Computed values

α-hexacelsian (BaAl2Si2O8) by r²SCAN+rVV10 -> calculated electronic band gap 5.44 eV
LiHC2O2 (P-1) by HSE06 hybrid DFT -> calculated electronic band gap 4.52 eV
PbB2Se4 (I422) by DD-RSH-CAM with spin-orbit coupling -> calculated electronic band gap 1.84 eV
AuInO2 (R-3m) by HSE06 hybrid DFT -> calculated electronic band gap 1.04 eV
Tl4Nb4O13 (Pmma) by r2SCAN meta-GGA -> calculated electronic band gap 0.39 eV
Sr2Bi2Te5 (P-3m1) by HSE06 hybrid DFT (remark: without spin-orbit coupling) -> calculated electronic band gap 1.00 eV
Ba4Bi2O (I4mm) by G0W0 with spin-orbit coupling -> calculated electronic band gap 0.88 eV
Pt2BiSb (P-6m2) by r2SCAN meta-GGA -> calculated electronic band gap 0.00 eV
Sr3Lu4O9 (R3) by HSE06 hybrid DFT -> calculated electronic band gap 5.00 eV
perovskite TmCrO3 by r²SCAN+U (remark: 4f levels left out) -> calculated electronic band gap 3.03 eV [measured: band gap 3.29 eV (powder, UV-Vis diffuse reflectance)]
AgZnGaS3 (I-42d) by HSE06 hybrid DFT -> calculated electronic band gap 2.33 eV
BaBiO2(NO3) (Cm) by r2SCAN meta-GGA -> calculated electronic band gap 2.46 eV